First-principles data

compound & space group & system & theory & remark & result & experiment \\
\hline
TaPt2 & Cmcm & +1.5% uniaxial strain along [100] & DFT-PBEsol & - & V/N 15.9 Å³ per atom & unstrained TaPt2 (Cmcm): volume 15.90 Å³/atom (diffraction) \\
Sr1 Te1 & P6$_{3}$/mmc & - & DFT-HSE06 & - & softest optical mode frequency at q = 0 (negative if unstable) 78.49 cm-1 & - \\
Ni1 Ru1 Zr4 & I422 & - & DFT-PBEsol & without LO-TO splitting & maximum zone-center phonon frequency (no LO-TO splitting) 214 cm-1 & - \\
S1 Zn1 & P3m1 & - & DFT-PBEsol & - & softest optical mode frequency at q = 0 (negative if unstable) 33.09 cm-1; average electronic part of the relative permittivity 6.060; isotropically averaged refractive index n(λ → ∞) 2.462; optical anisotropy Δn (n$_{e}$ − n$_{o}$) 0.013 & S1 Zn1 (cubic, F-43m): electronic permittivity 5.13; S1 Zn1 (sphalerite, F-43m): refractive index 2.37 (at 589 nm); S1 Zn1 (wurtzite, P63mc): size of the birefringence 0.004 (single crystal, at 1400 nm) \\
Li2 Pb1 Se2 & P-3m1 & - & DFT-PBEsol & - & static dielectric constant ε$_{0}$ 25.7 & - \\
F1 I7 O2 Te2 & P1 & - & rVV10 & without LO-TO splitting & maximum zone-center phonon frequency (no LO-TO splitting) 747 cm-1 & - \\
ordered Hf$_{0.5}$Zr$_{1.5}$Pd & P4mm & at 2 GPa & DFT-PBEsol & - & V/N 19.0 Å³ per atom & - \\
PdNiGe & P4/nmm & - & DFT-PBEsol & - & intrinsic resistivity at 300 K 11.9 uOhm cm & - \\